Calculated properties

When Ag4AlGaB2S8 [C2] is calculated with DFT-HSE06, the energy of formation is -0.5 eV/atom.

We ran DFT-r2SCAN on As5Ga4In [Cm] and found that its mean electron mass is 0.04 m_e.

When ferroelectric orthorhombic zirconium oxide ((010)-plane biaxial strain: +1.5%) is calculated with MS1 (remark: doubtful), the mean electron mass is 1.31 m_e.

We ran DFT-PBEsol on AlInPSb [P-4m2] (at the lattice parameters of GaAlPSb) and found that its shear modulus (Hill average) is 13.86 GPa, its Young's modulus (Hill average) is 39.61 GPa, its elastic constant C11 is 136.6 GPa, its elastic constant C12 is 63.94 GPa and its elastic constant C13 is 80.35 GPa.

When BrHOSr [P63mc] (at the lattice parameters of SrHOCl) is calculated with DFT-r2SCAN, the hole mass (harmonic mean over directions) is 1.450 m_e.

When germanium diselenide (GeSe2) [C2/c] is calculated with DFT-r2SCAN, the mean distance from the Ge site to its 4 nearest neighbours is 2.383 Å.

We ran DFT-r2SCAN on Mn4TiV3 [Pmmm] (remark: doubtful) and found that its density of states within about 0.4 eV of the Fermi level is 0.412 states/eV per atom, its spin polarisation near the Fermi level is -40.68 % and its largest spin moment on one atom is 1.422 μB.

When Mg3Sn3Se2Te4 [C2/m] (+1% uniaxial strain along [001]) is calculated with DFT-r2SCAN, the volume is 28 Å³/atom.

We ran DFT-PBEsol on Ag2SeTe2 [C2/m] ((001)-plane biaxial strain: -4.5%) and found that its density of states within about 0.2 eV of the Fermi level is 0.465 states/eV per atom and its mean in-plane stress, positive in tension is -2.225 GPa.

We ran mBEEF on Ru2VCr2N5 [R3m] (remark: doubtful) and found that its calculated band gap is 0.0 eV.

We ran r2SCAN+rVV10 on C16Co2F24Se8 [P-1] (remark: doubtful) and found that its lattice constant a is 8.005 Å and its lattice constant c is 9.815 Å.

When Ge6Mn6Zr [P6/mmm] (parallel spins) is calculated with DFT-PBEsol, the lattice constant a is 5.044 Å, the lattice constant c is 8.021 Å, the density is 8.047 g/cm³ and the mean distance to the nearest neighbour is 2.509 Å. When Ge6Mn6Zr (P6/mmm) is measured, a = 5.155, c = 8.126 Å (powder, X-ray diffraction).

When Pb2Si13Sn [P-42m] is calculated with SG4, the volume is 23 Å³/atom.

When Zn2Hg3SSe4 [R3m] is calculated with MACE-MPA-0 (machine-learned potential), the elastic constant C44 is 12.96 GPa, the Poisson's ratio (Hill average) is 0.352, the longitudinal speed of sound in a polycrystal is 3.110 km/s, the transverse speed of sound in a polycrystal is 1.486 km/s and the elastic Debye temperature is 165.6 K.

We ran vdW-DF3-opt2 on Ba2Cl6Sr [P-62m] (remark: without LO-TO splitting) and found that its top optical phonon is 233 cm-1.

When Pb2Se6Te [P-31m] is calculated with r2SCAN+D3(BJ), the density of states within about 0.2 eV of the Fermi level is 0.539 states/eV per atom.

When CoNi6Pd2 [C2/m] is calculated with BEEF-vdW, the density of states within about 0.2 eV of the Fermi level is 1.386 states/eV per atom, the spin polarisation near the Fermi level is -78.74 % and the largest spin moment on one atom is 1.874 μB.

We ran MS-PBEl on ditungsten boride (W2B) [I4/mcm] and found that its density of states within about 0.2 eV of the Fermi level is 0.570 states/eV per atom.

We ran optPBE-vdW on MoTe6W2 [P-6m2] and found that its volume is 28 Å³/atom.

When Al5Co4Ru [Cmmm] ((001)-plane biaxial strain: -1.6%) is calculated with DFT-PBEsol, the density of states within about 0.2 eV of the Fermi level is 0.333 states/eV per atom, the energy relative to the unstrained cell is 7.372 meV/atom and the mean in-plane stress, positive in tension is -6.090 GPa.

We ran DFT-r2SCAN on Co5Ir2Pt3 [P3m1] ((0001)-plane biaxial strain: +0.75%) and found that its lattice constant a is 2.697 Å, its lattice constant c is 21.16 Å, its density is 15.76 g/cm³, its mean distance to the nearest neighbour is 2.540 Å, its shortest distance from Ir to its first shell of neighbours is 2.604 Å and its longest distance from Ir to its first shell of neighbours is 2.823 Å.

When Al4BaSe7 [C2/c] is calculated with MACE-MPA-0 (machine-learned potential), the shear modulus (Hill average) is 14.07 GPa, the Young's modulus (Hill average) is 36.74 GPa, the Poisson's ratio (Hill average) is 0.306, the longitudinal speed of sound in a polycrystal is 3.668 km/s, the transverse speed of sound in a polycrystal is 1.940 km/s and the elastic Debye temperature is 208.9 K.

We ran DFT-r2SCAN on ZnMg3S4 [P-43m] and found that its volume is 25 Å³/atom.

We ran SG4 on AlAuSc [P-62c] ((10-10)-plane biaxial strain: -1.6%) and found that its volume is 18 Å³/atom.